Calculated properties

With r2SCAN+D4, we obtain for rhombohedral K3B6O10Cl in R3m a computed band gap of 6.14 eV.

Calculations on Ca3Cr2Si3O12 in Ia-3d with HSEsol yield a computed band gap of 5.33 eV.

Calculations on pseudo-hollandite TlCr5Se8 with r2SCAN0 yield a computed band gap of 1.72 eV.

Experiment gives TlGaSe2 (C2/c) a band gap of 1.95 eV (monoclinic, indirect). With vdW-DF2, we obtain for monoclinic TlGaSe2 in C2/c a computed band gap of 1.07 eV.

Experiment gives Ba5Ta4O15 (P-3m1) a band gap of 4.5 eV (powder, diffuse reflectance). Calculations on hexagonal perovskite Ba5Ta4O15 (r2SCAN-optimized structure) with HSE06 with spin-orbit coupling yield a computed band gap of 4.46 eV.

With BLYP, we obtain for tetragonal CsAuCl3 perovskite in I4/mmm a computed band gap of 1.00 eV.

Calculations on wulfenite (PbMoO4) with PBE+D3 (remark: D3 may have made this false) yield a computed band gap of 2.70 eV.

When TlInSe2 (I4/mcm) is measured, the band gap is 1.2 eV (indirect). Calculations on TlSe-type TlInSe2 (using the r2SCAN-rVV10 relaxed structure) with B3LYP yield a computed band gap of 1.59 eV.

When LaPO4 (P21/c) is measured, the band gap is 8.7 eV. With G₀W₀@r2SCAN, we obtain for monoclinic LaPO4 in P2_1/c (r2SCAN-optimized structure) a computed band gap of 9.05 eV.

As measured, CsIO3 (R3m) has a band gap of 4.2 eV (powder). Calculations on rhombohedral CsIO3 in R3m (r2SCAN-optimized structure) with G₀W₀@PBE yield a computed band gap of 5.23 eV.

With GGA-PBEsol, we obtain for orthorhombic CrCl2 in Pnnm a computed band gap of 0.85 eV.

Calculations on Ba2B6O9(OH)4 in P21 (on the r2SCAN structure) with QSGW yield a computed band gap of 10.28 eV.

In the lab, LiCu3TiS4 (P-43m) shows a band gap of 2.23 eV (powder, diffuse reflectance). Calculations on cubic LiCu3TiS4 in P-43m (r2SCAN-optimized structure) with r2SCAN0 yield a computed band gap of 3.44 eV.

In the lab, VMoO5 (P4/n) shows an optical gap of 0.9 eV (direct allowed plot, lower of two edges, photoacoustic spectroscopy). With GGA-PBEsol, we obtain for tetragonal VMoO5 in P4/n a computed band gap of 0.41 eV.

Calculations on orthorhombic BaLa2In2Se7 in Pbam with HSEsol yield a computed band gap of 1.46 eV.

In the lab, BiOCl (P4/nmm) shows a band gap of 3.4 eV (optical gap). Calculations on matlockite-type BiOCl (using the r2SCAN-rVV10 relaxed structure) with LC-ωPBE yield a computed band gap of 8.33 eV.

Calculations on tetragonal KAg2SbS4 in I-42m (using the r2SCAN-rVV10 relaxed structure) with HSE yield a computed band gap of 1.27 eV.

With r2SCAN0, we obtain for monoclinic SrHI3O9 in P2_1/c a computed band gap of 5.78 eV.

As measured, GeSe (Pnma) has a band gap of 1.16 eV (orthorhombic). Calculations on orthorhombic GeSe (using the r2SCAN-rVV10 relaxed structure) with HSE yield a computed band gap of 1.36 eV.

In experiments on AgF (Fm-3m), the band gap is 2.8 eV (4.8 K). Calculations on NaCl-type AgF with SCAN yield a computed band gap of 0.00 eV.

Calculations on monoclinic TaCl3 in C2/m with r2SCAN, corrected for spin-orbit coupling yield a computed band gap of 0.62 eV.

Calculations on Mn2Al3Si3O11(OH)3 in P21/m with r2SCANh yield a computed band gap of 4.78 eV.

Measurements on Cu4O3 (paramelaconite, I41/amd) find an optical gap of 1.75 eV (298 K, approximate, sputtered film, direct allowed transition assumed, Tauc plot). With PBE+D3, we obtain for tetragonal Cu4O3 in I4_1/amd a computed band gap of 0.00 eV.

Measurements on GeS (Pnma) find a band gap of 1.65 eV. Calculations on alpha-GeS (using the r2SCAN-rVV10 relaxed structure) with HSE yield a computed band gap of 1.70 eV.

In experiments on LaPdBi (F-43m), the band gap is 0.05 eV (polycrystal, Arrhenius slope of high-temperature resistivity). With PBE0, we obtain for LaPdBi in F-43m a computed band gap of 1.03 eV.

Experiment gives KEuSiS4 (P21) a band gap of 1.72 eV. With r2SCAN0, we obtain for KEuSiS4 in P21 a computed band gap of 2.20 eV.

Experimentally, CsGdHgSe3 (Cmcm) has a band gap of 2.54 eV (orthorhombic, single crystal, (010) face). With HSEsol, we obtain for orthorhombic CsGdHgSe3 in Cmcm a computed band gap of 2.32 eV.

With HSE, we obtain for K3Nb2AsSe11 in Cc (on the r2SCAN+rVV10 structure) a computed band gap of 1.95 eV.

In experiments on Cs2ZnSn3Se8 (P212121), the band gap is 2.12 eV (orthorhombic). Calculations on orthorhombic Cs2ZnSn3Se8 in P2_12_12_1 (using the r2SCAN-rVV10 relaxed structure) with PBE0 (remark: it relaxed far from the starting structure) yield a computed band gap of 2.67 eV.

Measurements on Dy2S3 (Pnma) find a band gap of 1.77 eV (orthorhombic). With an optimally tuned hybrid, we obtain for orthorhombic Dy2S3 in Pnma (r2SCAN-optimized structure) (remark: 4f levels left out) a computed band gap of 1.83 eV.

Calculations on hexagonal In2BP3O12 in P6_3/m (r2SCAN-optimized structure) with B3LYP yield a computed band gap of 6.29 eV.

Experimentally, ZnGa2Se4 (I-4) has a band gap of 2.2 eV (defect chalcopyrite, 298 K, approximate). With DD-r2SCANH with spin-orbit coupling, we obtain for defect chalcopyrite ZnGa2Se4 in I-4 (on the r2SCAN structure) a computed band gap of 2.73 eV.